Calculated properties

MACE-MPA-0 (machine-learned potential) run on SrPdAuSi₂ in I-4m2, under uniaxial strain of +2.4% in the [110] direction finished: volume = 19.6 Å³ per atom
DFT (PBEsol) run on Zr₃NbZn₂ in P4/mmm finished: volume = 18.5 Å³ per atom
r²SCAN+D3(BJ)-ATM run on Na₂YBiSe₄ in P2/m finished: volume = 25.8 Å³ per atom
MACE-MPA-0 (machine-learned potential) run on B4Al3Sb4As3 in R3m finished: volume = 20.6 Å³ per atom
rVV10 run on TiSeTe in P-3m1 finished: volume = 25.0 Å³ per atom
SCAN+rVV10 run on BeCu₂Br₄ in I-42m finished: volume = 22.9 Å³ per atom
DFT (PBEsol) run on Si₄C₃Ge in I-42m, under 7.5 GPa finished: volume = 12.0 Å³ per atom
DFT (r2SCAN) run on Ti₂Ni₃ in C2/m finished: volume = 12.5 Å³ per atom
DFT (PBEsol) run on K₂AuI in Fm-3m finished: volume = 33.7 Å³ per atom
PET-MAD-S 1.6 (machine-learned potential) run on ScZrN in P-6m2, under biaxial strain of +1.5% in the (11-20) plane finished: volume = 16.2 Å³ per atom
DFT (r2SCAN) run on Ag2HgSnTe4 in I-42m finished: volume = 34.0 Å³ per atom
hybrid DFT (HSE06) run on VNi₅ in C2/m, under uniaxial strain of +1% in the [001] direction finished: volume = 10.7 Å³ per atom
CAM-B3LYP+SOC run on ordered In₀.₂₅Al₀.₇₅As₀.₂₅Sb₀.₇₅ in R3m finished: volume = 28.8 Å³ per atom
hybrid DFT (HSE06) run on RuIn2 in Fddd, at 3 GPa finished: volume = 17.7 Å³ per atom
GFN1-xTB (tight binding) run on ordered AlP₀.₂₅As₀.₅Sb₀.₂₅ in P-4m2 finished: volume = 22.4 Å³ per atom
HSE06+D3(BJ) run on Zr3Ti3Te4 in Amm2, +1% uniaxial strain along [100] finished: volume = 21.7 Å³ per atom
DFT (PBEsol) run on ordered Cd₀.₅Zn₀.₅S₀.₇₅Se₀.₂₅ in Pm finished: volume = 22.6 Å³ per atom
DFT (r2SCAN) run on monoclinic AlNbO4 in C2/m finished: volume = 11.8 Å³ per atom
HISS run on Sc₂PBi in P6₃/mmc finished: volume = 22.5 Å³ per atom
DFT (PBEsol) run on BaCoNiP₂ in I-4m2 finished: volume = 17.4 Å³ per atom
r²SCAN+rVV10 run on Tl₃Cd₂Cl₇ in I4/mmm finished: volume = 28.4 Å³ per atom
HSE06+D3 run on PF5 in P63/mmc (remark: doubtful: two programs disagree under rVV10) finished: volume = 13.7 Å³ per atom
MS2 run on Ca₂TiSnO₆ in Fm-3m finished: volume = 12.3 Å³ per atom
DFT (PBEsol) run on TaCu2Al3 in P4mm finished: volume = 14.4 Å³ per atom
HSE06+D3 run on ordered AlSCl₀.₅Br₀.₅ in Cm, under biaxial strain of -1.2% in the (010) plane finished: volume = 26.0 Å³ per atom
hybrid DFT (HSE06) run on L12 Pt₃In finished: volume = 16.1 Å³ per atom; vs experimental value: volume = 15.86 Å³/atom (diffraction)
DFT (r2SCAN) run on TiRh₂Al₃ in P4/mmm finished: volume = 14.2 Å³ per atom
DFT (LDA) run on Sb2S2Se in R-3m, -1.5% biaxial strain in the (0001) plane (remark: doubtful: it relaxed to a cell whose proportions differ from the given one's by over 8%) finished: volume = 23.6 Å³ per atom
optPBE-vdW run on TaMoN in P4/nmm finished: volume = 12.6 Å³ per atom; vs experimental value: volume = 12.34 Å³/atom (diffraction)
DFT (PBEsol) run on GaAl₄As₄Bi in I-4m2 finished: volume = 24.5 Å³ per atom
DFT (r2SCAN) run on HfV3N4 in Pmm2 finished: volume = 9.3 Å³ per atom
DFT (PBEsol) run on MgRuPdIn in F-43m, under biaxial strain of -1.6% in the (111) plane finished: volume = 15.4 Å³ per atom